Computed values

Q: What does PBEsol give for Fe2RuNi in R-3m?
A: The energy of formation is 0.14 eV per atom.

Task: estimate the TPSS result for CoRuGeSi in Pmn21.
Answer: density of states within about 0.2 eV of the Fermi level 0.509 states/eV per atom, spin polarisation near the Fermi level -16.36 % and largest spin moment on one atom 0.527 μB

Task: estimate the PBE+D3(BJ) result for WMoS4 in P-6m2 (+1.2% uniaxial strain along [11-20]).
Answer: static permittivity 12.3

Q: What does PBE give for rhombohedral Sb in R-3m (biaxially strained by +2% in the (0001) plane, cell otherwise fixed)?
A: The lowest optical phonon at the zone centre (negative if imaginary) is 99.35 cm⁻¹.

Task: estimate the EAM (force field) result for Ti2Al3 in R-3m.
Answer: shear modulus (Hill average) 19.59 GPa, Young's modulus (Hill average) 52.75 GPa, elastic constant C11 104.8 GPa, elastic constant C12 52.90 GPa, elastic constant C13 33.92 GPa and elastic constant C33 75.90 GPa

When ThO2 (Fm-3m) is measured, the highest zone-centre phonon is 466 cm⁻¹ (by Raman spectroscopy, on a single crystal).
Q: What does PBEsol+D3(BJ)-ATM give for ThO2 in Fm-3m (remark: without LO-TO splitting)?
A: The top optical phonon is 459 cm⁻¹.

Q: What does revPBE+D3(BJ) give for a freestanding sheet of Sb4SSe2Te3 (remark: doubtful)?
A: The ionization potential is 4.94 eV.

Q: What does PBEsol give for AlTaO4 in C2/m (-2% biaxial strain in the (001) plane)?
A: The computed smallest direct gap is 4.418 eV.

Task: estimate the PBEsol result for InSbPAs in Pmm2 (biaxial ε∥ = -1.5%, (010) plane) (remark: doubtful).
Answer: mean Fermi velocity 6.748 10⁵ m/s

Q: What does r2SCAN give for Co4Ni3Cu in Pmmm (at 6 GPa)?
A: The density of states within about 0.2 eV of the Fermi level is 0.685 states/eV per atom, the spin polarisation near the Fermi level is -60.32 % and the largest spin moment on one atom is 1.910 μB.

Task: estimate the LDA result for MgHgZnTe3 in P3m1 (biaxial ε∥ = -3%, (0001) plane).
Answer: energy relative to the unstrained cell 14.69 meV/atom and mean in-plane stress, positive in tension -2.554 GPa

Task: estimate the CHGNet 0.3.0 (machine-learned potential) result for half-Heusler MgNiBi (at 1 gigapascals) (remark: without LO-TO splitting).
Answer: top optical phonon 157 cm⁻¹

Q: What does HSE06 give for HfTiO4 in P21?
A: The computed smallest direct gap is 4.409 eV.

Q: What does SevenNet-l3i5 (machine-learned potential) give for Sr2SnTiO6 in Amm2?
A: The energy of formation is -2.66 eV per atom.

As measured, AlSb (F-43m) at ambient pressure has a volume of 28.86 Å³/atom (diffraction).
Task: estimate the LDA result for AlSb in R-3m (at 2 gigapascals).
Answer: volume 21.2 Å³ per atom

Task: estimate the MACE-MPA-0 (machine-learned potential) result for Mn3Co3Ga2 in R-3m.
Answer: bulk modulus 128 GPa